{"compound": "monoclinic Al5InAs5Sb", "space_group": "#6", "system": "neutral arsenic on the aluminum site (site 5 of 5), 24 atoms per supercell, pure elements as reference", "method": "r2SCAN+SOC", "remark": "doubtful: it includes the strain energy of another functional's geometry", "defect formation energy [eV]": 2.51}
{"compound": "orthorhombic ordered In0.75Al0.25N", "space_group": "#31", "system": "neutral nitrogen vacancy (site 1 of 4), 32 atoms per supercell, pure elements as reference", "method": "DFT (LDA)", "remark": "doubtful: it includes the strain energy of another functional's geometry", "defect formation energy [eV]": 1.96}
{"compound": "monoclinic ThBrCl", "space_group": "#11", "method": "rVV10", "bulk modulus [GPa]": 32}
{"compound": "tetragonal RuCoV2", "space_group": "#123", "method": "PBEsol+DMFT", "theoretical band gap [eV]": 0.00}
{"compound": "cubic NpAs", "space_group": "#225", "method": "optPBE-vdW", "net moment [μB/atom]": 1.95}
{"compound": "triclinic HgHI", "space_group": "#1", "system": "two-dimensional crystal, thickness 1 layer", "method": "DFT (LDA)", "hole mass (harmonic mean over directions) [m_e]": 0.506}
{"compound": "monoclinic Sr2SbSnP", "space_group": "#11", "method": "DFT-HSE06", "theoretical band gap [eV]": 0.88}
{"compound": "zircon VLuO4", "system": "substitutional sulfur on the oxygen site, 1/24 substitution", "method": "DFT-HSE06", "theoretical widest gap near the Fermi level [eV]": 3.514, "theoretical gap between filled and empty levels [eV]": 3.514, "experimental value": "undoped VLuO4 (I41/amd): band gap = 3.76 eV (optical absorption)"}
{"compound": "orthorhombic Mo2TlO2Cl7", "space_group": "#59", "system": "neutral chlorine vacancy (site 2 of 3), 24 atoms/cell", "method": "DD-RSH-CAM", "net spin moment of the cell [μB]": 3, "largest spin moment on one atom [μB]": 0.997}
{"compound": "NiIr3", "system": "(100) surface slab, ca. 8 Å thick", "method": "DFT-HSE06", "density of states within about 0.2 eV of the Fermi level [states/eV per atom]": 1.121}
{"compound": "orthorhombic Cu5Pd", "space_group": "#65", "system": "substitutional zinc on the palladium site, 25% Zn doping", "method": "DFT-r2SCAN", "lattice constant a [Å]": 3.637, "lattice constant b [Å]": 10.84, "lattice constant c [Å]": 3.651, "mean distance from the doped site to its 12 nearest neighbours [Å]": 2.566, "change in volume per atom [%]": -0.637}
{"compound": "WB2", "space_group": "R-3m", "system": "(11-20) surface, 4.5 Å film", "method": "DFT-r2SCAN", "mean distance to the nearest neighbour [Å]": 1.891, "distance between the film's outermost nuclei [Å]": 3.116, "shortest distance between two atoms [Å]": 1.654}